Calculated properties

[r²SCAN] GaHfZr (#129) (remark: without LO-TO splitting): highest optical phonon frequency at Γ = 201 cm^-1
[HISS+SOC] LaLuO3 (P63/mmc): theoretical band gap = 5.4 eV [experiment: LaLuO3 (Pnma): optical gap 5.6 eV (at an unstated temperature, on a single crystal)]
[rVV10] CdGe2Br6 (C2/m): hole eff. mass (directional harmonic avg.) = 1.045 m_e, arithmetic mean of the Voigt and Reuss shear moduli = 9.44 GPa, E_Hill = 24.65 GPa, Poisson's ratio (Voigt–Reuss–Hill average) = 0.306
[MACE-MPA-0 (machine-learned potential)] As4CuZr2 (#115): average volume per atom = 18 Å3/atom
[M11-L] Al2CoYZn (#107): D(E) averaged from about 0.2 eV below to about 0.2 eV above E_F = 0.707 states/eV per atom
[SCAN+rVV10] Al3GaIn2P6 (#1): formation energy per atom = -0.5 eV per atom
[GGA-PBEsol] NaSbSe2 (R-3m): lowest zone-centre optic mode frequency (negative when imaginary) = 76.18 cm^-1
[PBE0] As2CaO8Pt (#12), +2% biaxial strain in the (001) plane: theoretical minimum direct band gap = 4.177 eV, elastic strain energy = 4.635 meV atom⁻¹, half-trace of the in-plane stress tensor (compression negative) = 2.843 GPa
[HSE12s] AuHfInNb3 (#1): average volume per atom = 19 Å3/atom
[GGA-PBEsol] LuSb2Te2Y3 (#8): compression modulus = 67 GPa
[TM] CoNiIr4 (P4/mmm): theoretical band gap = 0.0 eV
[OFR2] B3PAsSb (Imm2), at 9 GPa: average volume per atom = 14 Å3/atom
[HSE06+D3] bcc F6S, at 4 GPa (remark: doubtful: two programs disagree under rVV10): average volume per atom = 12 Å3/atom [experiment: F6S (C2/m) at ambient pressure: volume 12.64 Å³/atom (diffraction)]
[DFT-LDA] IrRhW2 (#123) (remark: without LO-TO splitting): highest optical phonon frequency at Γ = 194 cm^-1
[GGA-PBEsol] RbIO3 (Pmn21): lowest zone-centre optic mode frequency (negative when imaginary) = 25.94 cm^-1
[GGA-PBEsol] La2SbSe (#166), on the lattice of La2AsSe: ρ(300 K) = 23 micro-ohm cm
[r²SCAN] Ca4GaSn (P4/mmm): theoretical band gap = 0.0 eV
[SCAN+rVV10] wurtzite BeTe, +2.4% biaxial strain in the (0001) plane: theoretical band gap = 2.4 eV [experiment: unstrained BeTe (F-43m): band gap 2.8 eV]
[HSE] AgAsLi2S4 (#121): theoretical minimum direct band gap = 2.994 eV
[HSE06+D3(BJ)] alpha-O2Pt (#186), +2% biaxial strain in the (0001) plane, other dimensions held: theoretical minimum direct band gap = 3.547 eV
[r²SCAN] 2H-AsGa, -0.5% biaxial strain in the (11-20) plane: average volume per atom = 23 Å3/atom [experiment: unstrained AsGa (F-43m): volume 22.59 Å³/atom (diffraction)]
[SOGGA11] SrZnSn3 (I4mm): formation energy per atom = -0.5 eV per atom
[HSE] ordered YSc0.5In0.5N2 (#47): theoretical minimum direct band gap = 1.768 eV
[GGA-PBEsol] MnCo2Al (Fm-3m), +1.2% biaxial strain in the (111) plane: theoretical band gap = 0.0 eV